Crystal, Space group, System, measured, Method, Remark, Mean atomic volume [Å3/atom]
Ag2CdZn3Ga2S8, "P1, triclinic", at 2 GPa, -, HSE, -, 21
Cs2Li2RhO4, "Immm, orthorhombic", -, -, SevenNet-l3i5 (machine-learned potential), -, 17
cubic perovskite BaFeO3, -, +2.4% uniaxial strain along [001], "unstrained BaFeO3 (R3m): volume 13.08 Å³/atom (293 K, diffraction)", r²SCAN, -, 12
rutile WO2, -, +1% biaxial strain in the (100) plane, unstrained WO2 (P21/c): volume 11.09 Å³/atom (diffraction), SCAN, -, 11
Ta5CN4, "R-3m, rhombohedral", at 1.5 GPa, -, MACE-MPA-0 (machine-learned potential), -, 11
Pb4Sn3S6Se, "Cm, monoclinic", -, -, HSE, -, 26
Sc6O, "P-31m, trigonal", -1.2% biaxial strain in the (0001) plane, -, MS1, -, 21
Ba2CaOsO6, "I4/m, tetragonal", -, Ba2CaOsO6 (Fm-3m): volume 14.60 Å³/atom (diffraction), PET-OMat-S (machine-learned potential), not the ground state, 15
PtRu2NiGe4, "Pm, monoclinic", -, -, GGA-PBEsol, -, 15
Mg2Sc2S3Te2, "P-3m1, trigonal", -, -, r²SCAN+D3(BJ), -, 26
Sr3Cu2Zn2Sb4, "P-3m1, trigonal", -, -, SOGGA, -, 25
LiReO4, "I4_1cd, tetragonal", -, LiReO4 (P-1): volume 14.47 Å³/atom (diffraction), HSE, -, 15